Computed values

DFT-HSE06 gives Ag2CdSnTe3S (space group P1) a theoretical minimum direct energy gap of 0.90 eV.
DFT-HSE06 gives IrVI6 (space group P-31m) a theoretical minimum direct energy gap of 1.81 eV and a theoretical fundamental gap including spin–orbit effects of 1.71 eV.
DFT-r2SCAN gives Ni4Ta2O9 (space group P-3c1) a theoretical minimum direct energy gap of 2.60 eV and a theoretical fundamental gap including spin–orbit effects of 2.47 eV.
DFT-HSE06 predicts that Ba3CrO6 (space group Cmc21) has a theoretical minimum direct energy gap of 1.87 eV.
DFT-HSE06 predicts that Na2Mg(CO3)2 (space group R-3) has a theoretical minimum direct energy gap of 6.68 eV.
DFT-HSE06 gives MgAs2O6 (space group P-31m) a theoretical minimum direct energy gap of 5.62 eV, a D_calc of 5.02 g/cm^3 and an energy relative to competing phases of -38 meV atom⁻¹.
DFT-HSE06 gives Y2P4O13 (space group C2/c) a theoretical minimum direct energy gap of 7.37 eV.
DFT-HSE06 predicts that Cd2Si2Sb3P (space group C2) has a theoretical minimum direct energy gap of 1.08 eV, a D_calc of 5.08 g/cm^3 and an energy relative to competing phases of 77 meV atom⁻¹.
DFT-HSE06 predicts that GdScO3 (gadolinium scandate) (space group Pnma) has a theoretical minimum direct energy gap of 6.19 eV and a theoretical fundamental gap including spin–orbit effects of 6.16 eV.
DFT-HSE06 predicts that mullite-type Bi2Ga4O9 has a theoretical minimum direct energy gap of 4.28 eV. As measured, Bi2Ga4O9 (Pbam) has a band gap of 2.75 eV (powder).
DFT-HSE06 gives Ca5MnO6 (space group C2/m) a theoretical minimum direct energy gap of 4.43 eV, a D_calc of 3.66 g/cm^3 and an energy relative to competing phases of 23 meV atom⁻¹.
DFT-HSE06 predicts that GeSi7 (space group P-43m) has a theoretical minimum direct energy gap of 0.95 eV and a theoretical fundamental gap including spin–orbit effects of 0.92 eV.
DFT-HSE06 predicts that GaSiO3 (space group P-31m) has a theoretical minimum direct energy gap of 5.27 eV.
DFT-HSE06 predicts that MgZrN2 (space group I41/amd) has a theoretical minimum direct energy gap of 1.60 eV and a theoretical fundamental gap including spin–orbit effects of 1.57 eV.
DFT-HSE06 predicts that tetragonal zircon BiVO4 (space group I41/amd) has a theoretical minimum direct energy gap of 3.87 eV, a D_calc of 6.28 g/cm^3 and an energy relative to competing phases of -62 meV atom⁻¹. In experiments on it, the density is 6.25 g/cm³ (dreyerite, X-ray).
DFT-HSE06 gives Mg3SbN (space group Pm-3m) a theoretical minimum direct energy gap of 1.56 eV. In experiments on Mg3SbN (Pm-3m), the smallest direct gap is 1.3 eV (film, 295 K, optical absorption onset).
DFT-HSE06 predicts that wolframite-type manganese molybdate has a theoretical minimum direct energy gap of 2.94 eV, a D_calc of 5.19 g/cm^3 and an energy relative to competing phases of 28 meV atom⁻¹. Experimentally, MnMoO4 (monoclinic, C2/m) has a density of 4.05 g/cm³ (298 K).
DFT-HSE06 predicts that InP (indium(III) phosphide) has a theoretical minimum direct energy gap of 1.36 eV. Experiment gives it a band gap of 1.42 eV (zincblende, direct).
DFT-HSE06 predicts that PdThSe2 (space group P3m1) has a theoretical minimum direct energy gap of 1.69 eV and a theoretical fundamental gap including spin–orbit effects of 1.48 eV.
DFT-HSE06 predicts that Bi3SbS6 (space group P21/m) has a theoretical minimum direct energy gap of 1.63 eV.
DFT-HSE06 predicts that KAsF6 (potassium hexafluoroarsenate) (space group R-3) has a theoretical minimum direct energy gap of 8.15 eV.
DFT-HSE06 predicts that Lu2MnSe4 spinel has a theoretical minimum direct energy gap of 2.17 eV and a theoretical fundamental gap including spin–orbit effects of 2.06 eV.
DFT-HSE06 predicts that Be2Si2AsP3 (space group C2) has a theoretical minimum direct energy gap of 1.79 eV.
DFT-HSE06 gives Y3VO6 (space group R-3) a theoretical minimum direct energy gap of 3.11 eV, a D_calc of 5.09 g/cm^3 and an energy relative to competing phases of 14 meV atom⁻¹.
DFT-HSE06 gives Mg2PN3 (space group Cmc21) a theoretical minimum direct energy gap of 5.78 eV.
DFT-HSE06 gives CeNiSb (space group F-43m) a theoretical minimum direct energy gap of 1.42 eV.
DFT-HSE06 gives PtSnS (space group P213) a theoretical minimum direct energy gap of 1.48 eV, a D_calc of 9.97 g/cm^3 and an energy relative to competing phases of -83 meV atom⁻¹. When PtSnS (orthorhombic) is measured, the density is 10.06 g/cm³ (X-ray density).
DFT-HSE06 gives Sr3Cu2Sc2O5S2 (space group I4/mmm) a theoretical minimum direct energy gap of 3.19 eV. Experiment gives it a band gap of 3.14 eV (undoped).
DFT-HSE06 predicts that BaLaZnRuO6 (space group P1) has a theoretical minimum direct energy gap of 2.68 eV.
DFT-r2SCAN gives Ba3MgTa2O9 (space group P-3m1) a theoretical minimum direct energy gap of 4.07 eV.
DFT-HSE06 gives β-BaHf(PO4)2 a theoretical minimum direct energy gap of 6.38 eV.
DFT-HSE06 gives Na4P4O12·4H2O (space group P-1) a theoretical minimum direct energy gap of 7.30 eV.